Simulation summary

PET-OMat-S+D3(BJ) (machine-learned potential) run on Ca₃YNP₂ [Immm] finished: volume = 21.7 Å³/atom
HSE06 run on TaWCo₄ [P3̄m1] finished: volume = 12.0 Å³/atom
HSE06 run on Rb₂InBiI₆ [Fm3̄m] finished: volume = 49.9 Å³/atom
PET-OMat-S+D3(BJ) (machine-learned potential) run on C₆H₆N₂O₂Te [P1̄] finished: volume = 11.5 Å³/atom
HSE06 run on W₅Mn₃ [I4/mmm] (remark: doubtful) finished: volume = 15.2 Å³/atom
PET-MAD-S 1.6 (machine-learned potential) run on CdMoN₂ [P6₃mc] finished: volume = 12.0 Å³/atom
TM run on alpha-cobalt metal [P6₃/mmc], -2.4% uniaxial strain parallel to [11̄00] finished: volume = 10.4 Å³/atom; vs experiment: unstrained Co (P63/mmc): volume = 11.07 Å³/atom (diffraction)
PET-OMat-S (machine-learned potential) run on magnesium telluride [P4₂/mnm], -0.5% uniaxial strain parallel to [100] finished: volume = 36.1 Å³/atom; vs experiment: unstrained MgTe (P63mc): volume = 33.00 Å³/atom (diffraction)
PBEsol run on Nb₂W₅ [R3̄m], biaxial ε∥ = -2%, (112̄0) plane finished: volume = 15.8 Å³/atom
r2SCAN run on Rb2UBr6 [Fm-3m] finished: volume = 37.0 Å³/atom
PBEsol run on Pt₄Cu₃ [R3], -1% uniaxial strain parallel to [11̄00] finished: volume = 13.5 Å³/atom
HISS run on MgCdRh₈Zn₄Si₂ [I4/mmm] finished: volume = 13.4 Å³/atom